## NaCl-type calcium selenide, uniaxial [111] strain of +2.4%, laterally clamped
PBE0 results
theoretical band-gap energy: 3.75 eV
experiment: unstrained CaSe (NaCl type, Fm-3m): band gap = 3.85 eV (single crystal, 2 K, indirect, X conduction band to Γ valence band)

## Zn2GaIn3O8 in R-3m, +1.2% biaxial strain in the (0001) plane
PBEsol results
strain energy per atom: 2.631 meV per atom
average in-plane stress (σ$_{xx}$ + σ$_{yy}$)/2 (tensile > 0): 3.349 GPa

## Ti3NiSi8 in Cmmm
PET-OMat-S (machine-learned potential) results
G$_{Hill}$: 79.67 GPa
Hill-averaged Young's modulus: 195.8 GPa
Voigt-Reuss-Hill Poisson ratio ν$_{VRH}$: 0.229
longitudinal sound velocity v$_{l}$ (polycrystalline): 7.767 km/s
polycrystalline transverse sound velocity: 4.604 km/s
elastic Debye temperature θ$_{D}$: 606.0 K

## YNbO4 in P4/nbm
PBEsol results
volume: 11.9 Å³/atom
experiment: YNbO4 (C2/c): volume = 12.36 Å³/atom (diffraction)